Na3Au (Fm-3m) by LDA (remark: without LO-TO splitting) => highest phonon wavenumber at q = 0 (without LO–TO splitting) 187 cm-1
AuSn3 (Pm-3m, cubic) by PBEsol (remark: without LO-TO splitting) => highest phonon wavenumber at q = 0 (without LO–TO splitting) 130 cm-1
WCrB8 (C2/m, monoclinic) by MACE-MPA-0 (machine-learned potential) (remark: without LO-TO splitting) => highest phonon wavenumber at q = 0 (without LO–TO splitting) 856 cm-1
Al2AsP (R3m), +1% biaxial strain in the (11-20) plane by PBEsol (remark: without LO-TO splitting) => highest phonon wavenumber at q = 0 (without LO–TO splitting) 431 cm-1
wurtzite InAs (P63mc), +1% biaxial strain in the (0001) plane, other dimensions held by SevenNet-0 (machine-learned potential) (remark: without LO-TO splitting) => highest phonon wavenumber at q = 0 (without LO–TO splitting) 185 cm-1 [measured: InAs (P63mc): highest zone-centre phonon 217.2 cm⁻¹ (nanostructure, 78 K, Raman scattering)]
1T-PtSe2 (P-3m1) by LDA (remark: without LO-TO splitting) => highest phonon wavenumber at q = 0 (without LO–TO splitting) 220 cm-1
CdMgTe2 (P3m1, trigonal) by PBEsol (remark: without LO-TO splitting) => highest phonon wavenumber at q = 0 (without LO–TO splitting) 246 cm-1
AgCu2Al (R3m, rhombohedral) by EAM (force field) (remark: without LO-TO splitting) => highest phonon wavenumber at q = 0 (without LO–TO splitting) 269 cm-1
Al2NP (R3m, rhombohedral) by PBE (remark: without LO-TO splitting) => highest phonon wavenumber at q = 0 (without LO–TO splitting) 628 cm-1
zinc silicon nitride (ZnSiN2) (P3m1, trigonal), +1.6% uniaxial deformation along [1-100] by PET-OMAD-S (machine-learned potential) (remark: without LO-TO splitting) => highest phonon wavenumber at q = 0 (without LO–TO splitting) 996 cm-1
SrMnPb2 (I4/mmm, tetragonal) by MACE-MPA-0 (machine-learned potential) (remark: not the ground state; without LO-TO splitting) => highest phonon wavenumber at q = 0 (without LO–TO splitting) 151 cm-1
Cr3InN4 (Pm-3m, cubic) by SevenNet-l3i5 (machine-learned potential) (remark: not the ground state; without LO-TO splitting) => highest phonon wavenumber at q = 0 (without LO–TO splitting) 589 cm-1
phosphorus (P) (Cmce, orthorhombic), under 2 GPa pressure by PBE+D3(BJ) (remark: without LO-TO splitting) => highest phonon wavenumber at q = 0 (without LO–TO splitting) 454 cm-1 [measured: P (orthorhombic A17 black phosphorus, Cmce) at ambient pressure: highest zone-centre phonon 467 cm⁻¹ (Raman)]
HfLiGe (I4/mmm, tetragonal) by PET-MAD-S 1.6 (machine-learned potential) (remark: without LO-TO splitting) => highest phonon wavenumber at q = 0 (without LO–TO splitting) 428 cm-1
PbHgS2 (P3m1, trigonal) by optB88-vdW (remark: without LO-TO splitting) => highest phonon wavenumber at q = 0 (without LO–TO splitting) 268 cm-1
CdSnSTe (R3m, rhombohedral) by PET-OMat-S (machine-learned potential) (remark: without LO-TO splitting) => highest phonon wavenumber at q = 0 (without LO–TO splitting) 215 cm-1
2H-WSSe by PBE+D3(BJ) (remark: without LO-TO splitting) => highest phonon wavenumber at q = 0 (without LO–TO splitting) 416 cm-1 [measured: WSSe (Janus 2H-type monolayer, P3m1): highest zone-centre phonon 420 cm⁻¹ (monolayer, 298 K, Raman)]
SnSi3C4 (P-43m, cubic), +1.6% uniaxial deformation along [111] by r2SCAN (remark: without LO-TO splitting) => highest phonon wavenumber at q = 0 (without LO–TO splitting) 798 cm-1
gallium phosphide (GaP), -1% biaxial strain parallel to (001) by GFN1-xTB (tight binding) (remark: without LO-TO splitting) => highest phonon wavenumber at q = 0 (without LO–TO splitting) 307 cm-1 [measured: unstrained GaP (F-43m): highest zone-centre phonon 366 cm⁻¹ (300 K, infrared reflectivity)]
InBi (Fm-3m) by PBEsol (remark: without LO-TO splitting) => highest phonon wavenumber at q = 0 (without LO–TO splitting) 95 cm-1
InY6Li (P-6m2) by vdW-DF2 (remark: without LO-TO splitting) => highest phonon wavenumber at q = 0 (without LO–TO splitting) 277 cm-1
lead(II) bromide (PbBr2) (Cmce, orthorhombic), +2% biaxial strain parallel to (001) by LDA (remark: without LO-TO splitting) => highest phonon wavenumber at q = 0 (without LO–TO splitting) 148 cm-1
InAl3Sb4 (Pmm2, orthorhombic) by PBE (remark: without LO-TO splitting) => highest phonon wavenumber at q = 0 (without LO–TO splitting) 316 cm-1
Ca3P2 (P-3m1), +2% uniaxial strain along [11-20] by PBEsol (remark: without LO-TO splitting) => highest phonon wavenumber at q = 0 (without LO–TO splitting) 270 cm-1
BaSrO2 (R-3m, rhombohedral), -1.5% biaxial strain parallel to (0001) by PBEsol+D3(BJ) (remark: without LO-TO splitting) => highest phonon wavenumber at q = 0 (without LO–TO splitting) 430 cm-1
ScGaN2 (R-3m, rhombohedral), -0.5% biaxial strain parallel to (0001) by PBEsol (remark: without LO-TO splitting) => highest phonon wavenumber at q = 0 (without LO–TO splitting) 645 cm-1
glaserite K3NaS2O8, under 7.5 GPa pressure by PBEsol (remark: without LO-TO splitting) => highest phonon wavenumber at q = 0 (without LO–TO splitting) 1200 cm-1
CsCl-type LiHg, lattice fixed to that of LiIn by r2SCAN (remark: without LO-TO splitting) => highest phonon wavenumber at q = 0 (without LO–TO splitting) 237 cm-1
PtPd3Ge4 (Pm, monoclinic) by PET-OMat-S (machine-learned potential) (remark: without LO-TO splitting) => highest phonon wavenumber at q = 0 (without LO–TO splitting) 229 cm-1
WAg (Cmmm) by r2SCAN (remark: without LO-TO splitting) => highest phonon wavenumber at q = 0 (without LO–TO splitting) 171 cm-1
titanium dioxide (TiO2) (P42/nmc, tetragonal) by PBE (remark: without LO-TO splitting) => highest phonon wavenumber at q = 0 (without LO–TO splitting) 633 cm-1 [measured: TiO2 (rutile, P42/mnm): highest zone-centre phonon 826 cm⁻¹ (single crystal, B2g mode)]
LiBaAs (P-6m2, hexagonal), +1.2% biaxial strain parallel to (0001) by PBE (remark: without LO-TO splitting) => highest phonon wavenumber at q = 0 (without LO–TO splitting) 323 cm-1